compound & symmetry & system & method & result & observed \\
\hline
Ca2CdSb2 & Pnma & - & HSE06 & theoretical smallest valence-to-conduction band separation at the same k-point 0.78 eV & - \\
antifluorite Li2Se & Fm-3m & - & r2SCANh & E_f -1.46 eV atom⁻¹ & formation enthalpy -442.3 kJ/mol (calorimetry) \\
Ba5Cd2Sb4O2 & C2/m, no. 12 & - & PBE & theoretical VBM–CBM gap 0.00 eV & - \\
Li5Fe3N4 & Cmmm, no. 65 & - & r2SCAN & E_f -0.38 eV atom⁻¹ & - \\
KMnF3 & Cmcm, no. 63 & - & r2SCAN+U & V/N 14.4 Å^3/atom & KMnF3 (Pm-3m): volume 14.68 Å³/atom (240 K, diffraction) \\
CsKVF7 & Pmmn, no. 59 & - & r2SCAN+U & E_f -2.95 eV atom⁻¹ & - \\
InSeCl & P3m1, no. 156 & - & HSE06 & theoretical smallest valence-to-conduction band separation at the same k-point 2.53 eV & - \\
La3AlO & Pm-3m, no. 221 & - & PBE & total magnetic moment per atom 0.00 μB per atom & - \\
NaFe2VS4 & Cm, no. 8 & double counting: following, kelvin: 600 & PBEsol+DMFT at 600 K, paramagnetic & gap in the paramagnetic DMFT spectral function 0.4 eV; largest long-lived local moment of the paramagnet along a single axis from dynamical mean-field theory 3.0 μB; maximum instantaneous local moment along a single axis (DMFT) 3.13 μB & - \\
LiCoMoCl6 & P312 & - & r2SCAN+rVV10 & V/N 21.2 Å^3/atom & - \\
PSF3 & P2_1/c, no. 14 & - & r2SCAN+D4 & E_f -2.12 eV atom⁻¹ & - \\
ZnB2O4 & P2_1/c, no. 14 & - & r2SCAN & E_f -2.31 eV atom⁻¹ & - \\